crystal & space group & system & method & remark & result & lab value \\
\hline
ordered Hf0.2Ti0.8N & No. 166 & (0001)-plane biaxial strain: +1% & DFT (PBE) & - & density of states N(E) averaged over approximately EF ± 0.2 eV 0.416 states/eV per atom & - \\
PtS2 & P-3m1 & -1% biaxial strain in the (0001) plane & PET-MAD-S 1.6+D3(BJ) (machine-learned potential) & doubtful: it relaxed to a cell whose proportions differ from the given one's by over 8% & volume per atom 18.4 Å^3/atom & unstrained PtS2 (P-3m1): volume = 18.26 Å³/atom (diffraction) \\